First-principles data

r2SCAN predicts that Zn2Sr (Fd-3m) has a ΔE_f of -0.16 eV per atom.
HSE06 gives GaLi2BO4 (C2221) a calculated E_g^dir of 6.37 eV.
r2SCAN predicts that LaMnRuO6 (P4/nmm) has a mean atomic volume of 12.2 Å³/atom.
r2SCAN predicts that ScRh2Al (P63/mmc) has a volumetric mass density of 7.11 g/cc, an E_compound − E_competing phases of 292 meV/atom, a cohesive energy of 5.49 eV per atom and a total DOS at the Fermi energy of 0.75 per eV per atom.
HSE06 gives potassium trichlorogermanate (R-3) a calculated E_g^dir of 4.61 eV.
r²SCAN+U gives K3NiF6 (C2/m) a mean atomic volume of 16.6 Å³/atom.
PBE gives AlLaSi2 (P-3m1) a magnetic moment per atom of 0.00 μB per atom.
In experiments on PbS (Fm-3m), the volume is 25.86 Å³/atom (120 K, diffraction). r²SCAN+rVV10 gives lead monosulfide (P4/nmm) a mean atomic volume of 25.9 Å³/atom.
r2SCAN gives NiHf6As2 (P-62m) a ΔE_f of -0.74 eV per atom.
PBE gives GdCoSn (Pnma) a volumetric mass density of 9.06 g/cc, an E_compound − E_competing phases of 32 meV/atom, a cohesive energy of 4.42 eV per atom and a total DOS at the Fermi energy of 0.83 per eV per atom.
HSE06 gives Mo2LiNaS4 (P-1) a calculated VBM–CBM gap of 1.47 eV.
PBE+U gives MnNiLu2O6 (P21/c) a volumetric mass density of 8.49 g/cc.
r2SCAN gives sodium trifluorocuprate (C2/c) a volumetric mass density of 4.02 g/cc, an E_compound − E_competing phases of 15 meV/atom and a cohesive energy of 3.82 eV per atom.
PBE predicts that GaPtY (Pnma) has a mean atomic volume of 19.8 Å³/atom.
r2SCAN gives Sn2InPd (Cmce) a calculated VBM–CBM gap of 0.00 eV.
r²SCANh gives GaBe2CuSe4 (I-42m) a mean atomic volume of 19.4 Å³/atom.